| compound | space group | system | functional | remark | magnetization M [μ_B/atom] | expt. |
|---|---|---|---|---|---|---|
| BaSr2Ru3O9 | Cmmm | -1.5% biaxial strain in the (100) plane | PBE | doubtful | 0.34 | - |
| Fe₃Co₂Ni | P4/mmm | +3% uniaxial strain parallel to [001] | LDA | - | 1.95 | - |
| L12 Fe3Ni | Pm-3m | -1.2% biaxial strain in the (111) plane | PBEsol | - | 1.43 | - |
| Eu₂Ag₃TaN₄ | C2/c | - | PBE+U | - | 1.40 | - |
| Ba₂MnMoO₆ | Fm3̄m | under biaxial strain of +1.5% in the (001) plane | PBEsol | - | 0.36 | - |
| Co3Cu3Sn2 | R3m | on the lattice of Co3Au3Sn2 | RPBE | - | 0.53 | - |
| HfNbTi₂O₈ | Pm | - | PBEsol | - | 0.05 | - |
| VOBr | - | sheet, +4% biaxial strain in its plane | optB86b-vdW+U | - | 0.67 | - |
| RhCo₂CuAl₂ | P4̄m2 | - | PBE | - | 0.56 | - |
| Co₂Ni₂PtSi₃ | Pm | in the Co₂Ni₂GeSi₃ lattice | RPBE | - | 0.20 | - |
| NiGa2S4 | C2/m | +0.5% uniaxial strain along [010] | rev-vdW-DF2 | - | 0.00 | - |
| iron palladium | R3̄m | AFM, alternating (0001) planes | r2SCAN | - | 0.00 | FePd (disordered fcc, Fm-3m): saturation moment per atom 1.5 μB (298 K, atomically disordered) |
| FeCoB₂ | Pmn2₁ | - | PBE | - | 0.28 | - |
| Pb₄CrV₃O₁₃ | R3m | - | PBE+U | - | 0.14 | - |
| Ni₂CoSn | F4̄3m | - | PBE | not the ground state | 0.31 | - |
| L10 PtFe | P4/mmm | - | revTPSS | not the ground state | 0.00 | net moment 1.7 μB/atom |